Calculations on Ni3V2O8 [R-3m] with r²SCAN+U yield a mean atomic volume of 11 Å^3/atom. Experimentally, Ni3V2O8 (Cmce) has a volume of 10.74 Å³/atom (diffraction). Calculations on SiSeS [P2₁/c, No. 14] with r²SCAN+rVV10 yield a heat of formation of -0.6 eV/atom. With DFT (r2SCAN), we obtain for Ni₃B [Pnma, No. 62] a theoretical density of 8.48 g/cm^3, an energy relative to the most stable decomposition products of -13 meV per atom, an atomization energy per atom of 5.28 eV/atom and a density of states at the Fermi level of 0.65 per eV per atom. In the lab, it shows a density of 8.19 g/cm³ (X-ray). Calculations on Cu2O3 [Fdd2] with hybrid DFT (HSE06) yield a calculated min. direct gap of 1.55 eV. Calculations on Li4ScHf2N5 [P21/m] with DFT (r2SCAN) yield a heat of formation of -1.5 eV/atom. Calculations on ZnSe2O5 [Pbcn] (temperature: 300, carriers: holes, doping: 19) with DFT (r2SCAN) yield a thermoelectric power factor (PF) anisotropy ratio, best/worst axis, with hole doping optimized for the best axis (AMSET, T = 300 K) of 4.1, a peak p-type ZT at 300 K with an assumed lattice thermal conductivity of 0.15, a deformation potential E_def of the valence band of 1.4 eV and an electronic relative permittivity εel provided to AMSET of 3.9. With r²SCAN+rVV10, we obtain for CsNO3 [R3m] a mean atomic volume of 18 Å^3/atom. Experiment gives CsNO3 (P31) a volume of 18.00 Å³/atom (diffraction). Calculations on Ba₂ZrWO₆ [Fm3̄m, No. 225] with DFT (r2SCAN) yield a heat of formation of -3.1 eV/atom. With DFT (r2SCAN), we obtain for Ba₂₄Zr₃RuO₃₁S [P4mm, No. 99] (remark: the magnetic order is undecided) a maximum local magnetic moment of 1.20 μB, a μ_0M_s of 0.02 T and an energy change from FM to the most stable non-FM ordering of 0.0 meV per magnetic atom. With HSEsol, we obtain for Ge₂SiO₆ [P4₂/mnm, No. 136] a mean atomic volume of 9 Å^3/atom. With HSEsol, we obtain for Na₂₀Ag₃CuGe₈Se₂₈ [P2, No. 3] a heat of formation of -0.8 eV/atom. Calculations on Li7Ag2As3 [P63cm] with r²SCAN+rVV10 yield a net magnetization of 0.0 μ_B/atom. With optB86b-vdW, we obtain for Cs₂LiAlAs₂ [P4̄m2, No. 115] a mean atomic volume of 28 Å^3/atom. Calculations on BO [R3̄m, No. 166] with r²SCAN+D4 yield a bulk modulus of 46 GPa. Calculations on Pb21CoV6O28(PO4)7 [R3] with r²SCAN+rVV10 yield a heat of formation of -2.0 eV/atom. With r²SCAN+rVV10, we obtain for perovskite LaInO₃ a theoretical density of 7.54 g/cm^3, an energy relative to the most stable decomposition products of 91 meV per atom and an atomization energy per atom of 5.86 eV/atom. With DFT (r2SCAN), we obtain for V₂Cd₂C [P3̄m1, No. 164] a heat of formation of -0.3 eV/atom. With DFT (r2SCAN), we obtain for SrCa4O5 [I4/m] a theoretical density of 3.76 g/cm^3, an energy relative to the most stable decomposition products of 24 meV per atom and an atomization energy per atom of 5.58 eV/atom. Calculations on Ba₆SbO₄(AsO₄)₃ [R3m, No. 160] with DFT (r2SCAN) yield a net magnetization of 0.0 μ_B/atom. With DFT (r2SCAN), we obtain for the (110) surface of Bi2Mn3InO11 [Pn-3] a surface formation energy of 1.0 J/m^2. Calculations on Hf6C5As2 [P-3m1] with r²SCAN+rVV10 yield a mean atomic volume of 14 Å^3/atom. With DFT (r2SCAN), we obtain for Ti₂FeCo₃Ga₂ [Pn3̄m, No. 224] a net magnetization of 0.0 μ_B/atom. Calculations on Au3GaAl8 [Pm-3m] with r²SCAN, harmonic yield a min. optical phonon freq. at Γ (DFT-r2SCAN, neg. if imag.) of 88 cm^-1, an ω_max(Γ) (r2SCAN, no LO-TO splitting) of 356 cm^-1, a r2SCAN minimum phonon frequency ω_min over cell-doubling modes (< 0 if imaginary) of 43 cm^-1, a r2SCAN imaginary soft-mode frequency (most negative value, 0 if none) of 0 cm^-1, a highest phonon frequency calculated with r2SCAN of 356 cm^-1 and an avg. phonon freq. (DFT, r2SCAN) of 210 cm^-1. Calculations on K₂CdThS₄ [P2/m, No. 10] with DFT (r2SCAN) yield a mean atomic volume of 27 Å^3/atom. With MS2, we obtain for HfCu₂Si₂ [I4/mmm, No. 139] a mean atomic volume of 14 Å^3/atom. Calculations on Gd₇TiV₇SiO₃₂ [Fmm2, No. 42] with hybrid DFT (HSE06) yield a theoretical density of 5.33 g/cm^3 and an energy relative to the most stable decomposition products of 46 meV per atom. With r²SCAN+U, we obtain for Ba2Fe2As4O11 [I4/mcm] a calculated band gap of 2.9 eV. With DFT (r2SCAN), we obtain for MoSn₁₅Ge₁₆Si₃₂ [P4̄, No. 81] a mean atomic volume of 24 Å^3/atom. Calculations on RaZn₇Sc₁₅GaO₃₂ [Cm, No. 8] with r²SCANh yield a calculated band gap of 4.8 eV. With DFT (r2SCAN), we obtain for the Fe₃Al₂Si₄ (110) surface [Cmcm, No. 63] (NM calculation) a work function Φ of 4.7 eV. Calculations on La₅O₆ [C2/m, No. 12] with DFT (r2SCAN) yield a theoretical density of 6.52 g/cm^3, an atomization energy per atom of 6.50 eV/atom and a density of states at the Fermi level of 0.424 per eV per atom. With r²SCAN+rVV10, we obtain for BaSr₂GeO₄(O₂) [Cmc2₁, No. 36] a heat of formation of -2.5 eV/atom.